DFT results

[mBJ] MgZnTe2 in I-42d, (110) in-plane biaxial strain of +1%, no out-of-plane cell relaxation: calculated band gap = 2.78 eV
[DFT-PBEsol] RbSrCO3F in P-6m2: calculated band gap = 4.24 eV
[hybrid DFT (HSE06)] YZrC2 in P4/mmm: calculated band gap = 0.00 eV
[hybrid DFT (HSE06)] InAlP2 in P-4m2: calculated band gap = 2.16 eV [expt.: Al0.5In0.5P (alloy, F-43m): smallest direct gap = 2.69 eV (film, 5 K)]
[DD-r2SCANH] HfSn2GeO8 in Imm2: calculated band gap = 4.64 eV
[hybrid DFT (HSE06)] SrMg2Ag4 in I4/mmm: calculated band gap = 0.00 eV
[hybrid DFT (HSE06)] In3SbSe2 in Immm, P = 0.5 GPa: calculated band gap = 0.00 eV
[WC] Nb2AsP in Cm: calculated band gap = 0.00 eV
[SCAN0] NaCaLaBr6 in P3, -0.75% biaxial strain in the (11-20) plane: calculated band gap = 6.04 eV
[optB86b-vdW] RbCdCl3 in P63/mmc, (10-10) in-plane biaxial strain of +1.5%, no out-of-plane cell relaxation: calculated band gap = 3.46 eV
[hybrid DFT (HSE06)] MgCdZn4Se6 in Pmm2: calculated band gap = 2.29 eV
[DFT (LDA)] Sr2CuO3 in Immm, biaxially strained by +2.4% in the (001) plane: calculated band gap = 0.00 eV [expt.: unstrained Sr2CuO3 (single-chain cuprate, Immm): band gap = 1.5 eV]
[r2SCAN+rVV10] TaRuP in F-43m: calculated band gap = 0.76 eV
[DD-RSH-CAM] SnSiO4 in I-4, P = 7.5 GPa: calculated band gap = 6.55 eV
[r2SCAN+D3(BJ)] CaZnO2 in P-4m2: calculated band gap = 1.74 eV
[hybrid DFT (HSE06)] SrBi2S6 in P-31m: calculated band gap = 0.79 eV
[hybrid DFT (HSE06)] MgInGa4O8 in F-43m: calculated band gap = 0.00 eV
[optB88-vdW] MoRuAu in I4mm: calculated band gap = 0.00 eV
[HSE06+D3] SnCl3 in C2/m, P = 2 GPa (remark: doubtful: the cells may differ in a second way, such as a distortion that only some of them made, so their differences needn't come from the stated change): calculated band gap = 3.75 eV
[PBEsol+D3(BJ)] BaCa2P2 in P-3m1: calculated band gap = 1.39 eV
[DFT (LDA)] HfGeO4 in Pmmm: calculated band gap = 1.17 eV
[hybrid DFT (HSE06)] In3Al2P3Sb2 in Imm2: calculated band gap = 0.73 eV
[TASK] AcGaF6 in R-3m: calculated band gap = 9.13 eV
[HISS] Zr3ScAg4Ga4 in C2/m: calculated band gap = 0.00 eV
[AM05] MnCoB in Ima2: calculated band gap = 0.00 eV
[DFT-PBEsol] KClF in I4/mmm: calculated band gap = 2.79 eV
[hybrid DFT (HSE06)] ilmenite-type ZnTiO3, +1.5% [0001] uniaxial strain: calculated band gap = 4.76 eV [expt.: unstrained ZnTiO3 (R-3): band gap = 3.1 eV]
[hybrid DFT (HSE06)] La2NiIr in Cm: calculated band gap = 0.00 eV
[DFT (r2SCAN)] LaScAs in P4/nmm: calculated band gap = 0.00 eV
[TPSS] Si5Ge3 in P1: calculated band gap = 0.00 eV
[DFT (LDA)] Rb4PdPtH4 in Cmmm, in the unit cell of Cs4PdPtH4: calculated band gap = 0.93 eV
[N12-SX] MgPt2In in P4/mmm: calculated band gap = 0.00 eV